Computed values

| crystal | space group | system | functional | remark | result | measured |
|---|---|---|---|---|---|---|
| Rh₂HgGa | P4₂/mmc, tetragonal | - | v2-sregTM | doubtful | N(E) within ~0.4 eV of EF 0.470 states/eV per atom | - |
| HfAgGe₂ | P4/nmm, tetragonal | - | DFT (LDA) | - | mean atomic volume 17 Å³ per atom | - |
| Pd2BiSbAs2 | P21 | - | PET-OMat-S (machine-learned potential) | - | mean atomic volume 22 Å³ per atom | - |
| CsSnBiBr₆ | P312, trigonal | - | SCAN | - | mean atomic volume 43 Å³ per atom | - |
| C₃₀H₂₀OS | P-1, triclinic | - | rVV10 | - | mean atomic volume 10 Å³ per atom | volume 10.65 Å³/atom (298 K, diffraction) |
| Ni₄Cu₅In₃ | P3m1, trigonal | - | MACE-MPA-0 (machine-learned potential) | - | enthalpy of formation 0.0 eV/atom | - |
| Pd₆TeSe₇ | Cm, monoclinic | - | DFT-HSE06 | - | theoretical electronic band gap 0.0 eV | - |
| PbZnSe₂ | P4/mmm, tetragonal | - | DFT-r2SCAN | - | length of lattice vector a 4.120 Å; c 5.785 Å; D_calc 7.279 g cm⁻³; avg. NN distance rNN 2.893 Å | - |
| Ba₂MgSeO₆ | Fm-3m, cubic | +2.4% biaxial strain in the (001) plane, other dimensions held | DFT-PBEsol | - | strong-absorption onset (α = 10 μm⁻¹) 5.211 eV; power reflection coefficient at 589 nm 14.60 %; index of refraction at 589 nm 2.206; absorption index k at 589 nm 0.232; index of refraction at 193 nm 2.501; absorption index k at 193 nm 0.405 | - |
| Ga₃SiCP₂N | Pm, monoclinic | - | MACE-MPA-0 (machine-learned potential) | - | mean atomic volume 15 Å³ per atom | - |
| AgCdAlTe₃ | Cm, monoclinic | +0.8% biaxial strain in the (001) plane | DFT-r2SCAN | - | mean atomic volume 32 Å³ per atom | - |
| Cd₃HgS₂Te₂ | Pm, monoclinic | - | DFT (LDA) | - | theoretical electronic band gap 0.0 eV | - |
| MoNi₅Si₆ | P4mm, tetragonal | - | PET-OMat-S (machine-learned potential) | - | enthalpy of formation -0.4 eV/atom | - |
| H₆VO₃F₃ | R3m, rhombohedral | - | HSE03 | - | strong-absorption onset (α = 10 μm⁻¹) 6.960 eV; power reflection coefficient at 589 nm 3.699 %; index of refraction at 589 nm 1.476; absorption index k at 589 nm 0.000; index of refraction at 193 nm 1.601; absorption index k at 193 nm 0.001 | - |
| Ru3Al2Si | Cmmm | - | SCAN+rVV10 | - | mean atomic volume 13 Å³ per atom | - |
| Li₃AgY₄Se₈ | P-3m1, trigonal | - | DFT-HSE06 | - | theoretical electronic band gap 1.9 eV | - |
| CoAg | R-3m, rhombohedral | spins ferromagnetic | rSCAN | - | N(E) within ~0.4 eV of EF 0.623 states/eV per atom; near-EF spin polarization -59.93 %; maximum local spin moment 1.977 μB | - |
| MgCdRh₈Zn₄Sn₂ | I4/mmm, tetragonal | on the lattice of MgCdRh8Zn4Ge2 | DFT-PBEsol | - | B0 234 GPa | - |
| 4H-SiC | P6₃mc, hexagonal | - | DFT-HSE06 | - | B0 233 GPa | bulk modulus 220 GPa (4H, 300 K, adiabatic, from measured elastic constants) |
| Mg₄Pt₂PdAu | R-3m, rhombohedral | - | DFT-HSE06 | - | N(E) within ~0.2 eV of EF 0.285 states/eV per atom | - |
| HfZrSeS₅ | Pm, monoclinic | - | DD-r2SCANH | - | theoretical electronic band gap 2.0 eV | - |
| FeRh₃ | P6₃/mmc, hexagonal | - | DFT-PBEsol | not the ground state | magnetic moment 0.8 μB/atom | - |
| HfZrAg₈ | C2/m, monoclinic | +2.4% uniaxial strain along [100] | DFT-r2SCAN | - | mean atomic volume 18 Å³ per atom | - |
| HfZr₂SiC₄ | P3m1, trigonal | - | DFT-HSE06 | - | length of lattice vector a 3.453 Å; c 11.39 Å; D_calc 6.170 g cm⁻³; avg. NN distance rNN 2.069 Å; minimum first-shell coordination distance d_min of Hf 2.129 Å; largest Hf–ligand distance in the first coordination shell 2.198 Å | - |
| TaSn2 | P6222 | - | DFT-HSE06 | - | mean atomic volume 20 Å³ per atom | TaSn2 (Fddd): volume 22.04 Å³/atom (diffraction) |
| TiMo3 | Fm-3m | +1% biaxial strain in the (111) plane | DFT-PBEsol | - | mean atomic volume 15 Å³ per atom | - |
| ZrSe₃ | P2₁/m, monoclinic | +1% biaxial strain in the (001) plane | r2SCAN+D3(BJ) | - | median optical transition energy 4.307 eV; energy difference ΔE with respect to the unstrained lattice 1.762 meV atom⁻¹; average in-plane stress (tensile positive) 1.218 GPa | - |
| Ba₂GaNbO₆ | P4/mmm, tetragonal | - | DFT-HSE06 | - | length of lattice vector a 4.015 Å; c 8.174 Å; D_calc 6.722 g cm⁻³; avg. NN distance rNN 2.134 Å; minimum first-shell coordination distance d_min of Ba 2.734 Å; largest Ba–ligand distance in the first coordination shell 3.001 Å | - |
| Sr₂Cu₃O₅ | Immm, orthorhombic | - | DFT-PBEsol | - | length of lattice vector a 3.410 Å; b lattice parameter 3.914 Å; c 18.35 Å; D_calc 6.045 g cm⁻³; avg. NN distance rNN 2.071 Å | - |
| C₁₂H₁₂S₄ | P2₁/c, monoclinic | at 4 GPa | r2SCAN+D3(BJ) | - | harmonic mean of the directional hole effective masses 0.622 m₀ | - |
| MgHg₅Te₆ | P3m1, trigonal | +1% uniaxial strain along [11-20] | DFT-r2SCAN | - | average Poisson strain -0.355 % | - |
| EuMg₂Ag₄ | I4/mmm, tetragonal | - | SevenNet-0 (machine-learned potential) | - | second-order elastic constant C44 14.36 GPa; polycrystalline Poisson's ratio ν (Hill average) 0.362; longitudinal acoustic velocity (polycrystalline average) 3.350 km/s; polycrystalline transverse sound velocity 1.559 km/s; ΘD (elastic) 187.7 K | - |